B3LYP predicts that CdZnS2 in #156 has a calculated E_g^dir of 2.736 eV.
PBE0 predicts that GeSi2O6 in C222 (+1% uniaxial strain along [001]) has a calculated E_g^dir of 7.424 eV.
As measured, YNbO4 (monoclinic fergusonite, C2/c) at ambient pressure has a band gap of 4.56 eV (powder, 300 K, diffuse reflectance). GW (G₀W₀@PBE) gives YNbO4 in P-4m2 (at 6 GPa) a calculated E_g^dir of 3.285 eV.
rVV10 predicts that an atomically thin sheet of W2MoS6 (biaxial in-plane strain ε = -0.5%) has a calculated E_g^dir of 1.931 eV.
r2SCAN gives Ga2Al3PSb4 in #160 (biaxially strained by -1% in the (0001) plane) a calculated E_g^dir of 0.419 eV.
In the lab, unstrained MgTe (F-43m) shows a band gap of 3.5 eV (quoted in the Experimental column of Table 1). PBEsol gives B8 magnesium telluride (biaxially strained by +2% in the (10-10) plane) a calculated E_g^dir of 1.827 eV.
rev-vdW-DF2 predicts that SnMgO2 in #36 (pressurized to 1 GPa) has a calculated E_g^dir of 1.621 eV.
SCAN gives Sc2GaAl3N6 in #8 (+1% strain applied along the [100] axis) a calculated E_g^dir of 2.149 eV.
When unstrained InGaS3 (P61) is measured, the band gap is 2.73 eV (imaging spectroscopic ellipsometry). r2SCAN gives InGaS3 in #161 (biaxially strained by +1.5% in the (0001) plane) a calculated E_g^dir of 0.880 eV.
HSE06+D3(BJ)-ATM predicts that SnSiO4 in #109 (in the unit cell of SiGeO4) has a calculated E_g^dir of 6.357 eV.
HSE06+D3(BJ) predicts that Mg3SeTe2 in Imm2 (-1.5% uniaxial strain along [100]) has a calculated E_g^dir of 2.993 eV.
HSE06@PBE gives an atomically thin sheet of Pt3SeS5 (biaxial in-plane strain ε = +2.25%) a calculated E_g^dir of 2.485 eV.